Simulation summary

[DFT-LDA] TlInCd2F4Cl2 (space group I4mm), at 2 GPa: V/N = 18.8 Å³ per atom
[PET-OMat-S (machine-learned potential)] PtRh (space group R-3m): V/N = 14.8 Å³ per atom
[HSE06+D3(BJ)] HfZr2S6 (space group P-31m): V/N = 21.3 Å³ per atom
[DFT-LDA] AgCuZnSiS4 (space group I-4): V/N = 18.3 Å³ per atom
[DFT-LDA] TaZr2SiC4 (space group P3m1), at 4.5 GPa: V/N = 13.3 Å³ per atom
[r2SCAN+SOC] ordered Hf0.5Zr1.5CN (space group Cmmm): V/N = 12.4 Å³ per atom
[DFT-LDA] Ga2N (space group P63mc): V/N = 12.0 Å³ per atom
[r2SCAN+rVV10] PtAs2O2 (space group R-3m), at 3 GPa: V/N = 15.4 Å³ per atom
[r2SCAN meta-GGA] NaBaBiWO6 (space group F-43m): V/N = 15.2 Å³ per atom
[DFT (PBEsol)] ZnGa2STe2Se (space group P1): V/N = 25.9 Å³ per atom
[MACE-MPA-0 (machine-learned potential)] CoZnSi (space group P21/m): V/N = 14.0 Å³ per atom
[DFT (PBEsol)] Mg2ZrO4 (space group Pbam): V/N = 11.4 Å³ per atom
[PET-OMAD-S (machine-learned potential)] ordered Mg0.6Hg0.4O (space group I4/mmm): V/N = 11.7 Å³ per atom
[r2SCAN+SOC] SrZnAs (space group C2/m): V/N = 25.3 Å³ per atom
[PET-MAD-S 1.6 (machine-learned potential)] PdAu3 (space group Fmmm): V/N = 17.1 Å³ per atom
[r2SCAN meta-GGA] Ti2Nb2Ru (space group R-3m): V/N = 16.4 Å³ per atom
[MS-B86bl] MgZr2Rh (space group P4mm): V/N = 19.8 Å³ per atom
[N12-SX] gallium arsenide, +3.6% uniaxial strain along [111]: V/N = 23.3 Å³ per atom; vs experimental value: unstrained GaAs (F-43m): volume 22.59 Å³/atom (diffraction)
[LC-ωPBE] Sc2O2Se (space group P-3m1), -3% uniaxial strain along [0001]: V/N = 14.0 Å³ per atom
[rMS-RPBEl] ordered Al0.25In0.75Sb0.25As0.75 (space group Pm): V/N = 29.1 Å³ per atom
[DFT-LDA] Ti6Ga2N (space group P-3m1): V/N = 14.0 Å³ per atom
[PBEsol+D3(BJ)] CsIF2 (space group P63/mmc): V/N = 31.0 Å³ per atom
[MS-PBEl] MoRh2Si (space group P4/mmm): V/N = 13.5 Å³ per atom
[r2SCAN+SOC] Pb2Cd2S3Te (space group Pm), +1.5% uniaxial strain along [010]: V/N = 30.4 Å³ per atom
[SevenNet-0 (machine-learned potential)] Zn3Al (space group C2/m), -1% biaxial strain in the (010) plane: V/N = 15.5 Å³ per atom
[r2SCAN meta-GGA] TiWC (space group I41md): V/N = 12.5 Å³ per atom
[DFT-LDA] MgRh3B (space group Pm-3m): V/N = 13.1 Å³ per atom
[DFT-LDA] GeSbTe3 (space group R-3): V/N = 30.1 Å³ per atom
[r2SCAN meta-GGA] hexagonal-diamond germanium (space group P63/mmc), +3% uniaxial strain along [1-100]: V/N = 23.2 Å³ per atom; vs experimental value: unstrained Ge (Fd-3m): volume 22.64 Å³/atom (298 K, diffraction)
[HISS] CaNiSi2 (space group R-3m): V/N = 17.4 Å³ per atom
[r2SCAN meta-GGA] GaAlSTeSe (space group P1): V/N = 26.8 Å³ per atom
[HSE06 hybrid DFT] Sc2Hf2O7 (space group C2/m): V/N = 14.5 Å³ per atom